Simulation summary

| compound | space group | case | theory | remark | result | measured |
|---|---|---|---|---|---|---|
| silicon dichloride | Pnma | H_i defect | r²SCAN+rVV10, against HSE06's band edges | - | deepest defect energy level (above the VBM or below the CBM, whichever is closer) 1.34 eV; donor depth below Ec 1.44 eV; acceptor transition level relative to the valence band maximum 1.58 eV | - |
| thallium niobate | P1 | - | hybrid DFT (HSE06) | - | theoretical smallest direct gap 1.98 eV | - |
| Mg3CdTe4 | P-43m | - | hybrid DFT (HSE06) | - | theoretical band gap 2.76 eV | Mg3CdTe4 (alloy, F-43m): band gap 2.8 eV (film) |
| Rh3Pt4As4P10 | P21/c | - | DFT (r2SCAN) | - | theoretical band gap 0.00 eV | - |
| Sr3In(010) surface | Pnma | - | RPBE | - | N adsorption energy (RPBE) -0.85 eV | - |
| LiSnAsTe | I212121 | - | r²SCAN+rVV10 | - | ΔHf -0.41 eV atom⁻¹ | - |
| TlY(C2O4)2·4H2O | I41/a | - | r²SCAN+rVV10 | - | ΔHf -1.43 eV atom⁻¹ | - |
| ScZr3C3O | Amm2 | - | DFT (r2SCAN) | - | bulk modulus K 214 GPa | - |
| Mo6NiZn3N2 | P21 | - | DFT (r2SCAN) | - | mean atomic volume 12.7 Å^3/atom | - |
| WC-type tantalum monocarbide | P-6m2 | - | DFT (r2SCAN) | - | ΔHf -0.25 eV atom⁻¹ | TaC (Fm-3m): formation enthalpy -146.5 kJ/mol, or -0.7592 eV/atom (298 K) |
| Li2CuP | F-43m | - | hybrid DFT (HSE06) | - | magnetic moment per atom 0.00 Bohr magnetons per atom | - |
| Dy2NCl3 | Pbcn | - | G0W0 from r²SCAN | 4f levels left out | theoretical Eg,dir − Eg (G0W0, no excitonic effects) 0.06 eV | - |